Calculated properties

rhombohedral Al4C3 in R-3m, +2% uniaxial strain along [0001]
functional: HSEsol
computed lowest direct band-gap energy E_dir: 2.887 eV

AlGa6InN8 in P-42m, tetragonal, +2.4% biaxial (001) strain at constant perpendicular cell length
functional: HSE06@PBE
computed lowest direct band-gap energy E_dir: 2.221 eV

2H delafossite AlCuO2, at a pressure of 4 GPa
functional: HSEsol
computed lowest direct band-gap energy E_dir: 3.849 eV

PbZr2SiO8 in I-4, tetragonal, lattice parameters set to Zr2GeSiO8 values
functional: PBE+U
computed lowest direct band-gap energy E_dir: 2.616 eV

CdI2-type SnSe2, under biaxial strain of -1% in the (0001) plane
functional: DFT (LDA)
computed lowest direct band-gap energy E_dir: 0.911 eV
experiment: unstrained SnSe2 (CdI2 type, P-3m1): smallest direct gap 1.97 eV (single crystal, 77 K, allowed direct transitions, optical absorption edge)

PbSe in Cmcm, orthorhombic
functional: HSE03
computed lowest direct band-gap energy E_dir: 1.170 eV
experiment: PbSe (rocksalt, Fm-3m): smallest direct gap 0.29 eV (300 K, direct)

PdLi2S2 in Immm, orthorhombic
functional: DFT-PBE
computed lowest direct band-gap energy E_dir: 1.247 eV

zinc-blende ZnTe
functional: DFT-HSE06
computed lowest direct band-gap energy E_dir: 1.736 eV
experiment: band gap 2.25 eV (sphalerite, at Γ)

WSnO5 in Amm2, orthorhombic, +2% biaxial (010) strain at constant perpendicular cell length
functional: HSE03
computed lowest direct band-gap energy E_dir: 1.415 eV

alpha-Cs3Sb2Cl9 in P321, at 4 GPa
functional: HSE06@PBE
computed lowest direct band-gap energy E_dir: 2.571 eV
experiment: Cs3Sb2Cl9 (orthorhombic beta phase, Pnma) at ambient pressure: optical gap 2.86 eV (UV-vis absorption)

Zr2SnSrO6 in P4/mmm, tetragonal
functional: DFT (LDA)
computed lowest direct band-gap energy E_dir: 2.770 eV

ordered Sc0.5Al0.5N in P4/mmm, tetragonal, +1.6% biaxial (110) strain at constant perpendicular cell length
functional: DFT-PBE
computed lowest direct band-gap energy E_dir: 0.784 eV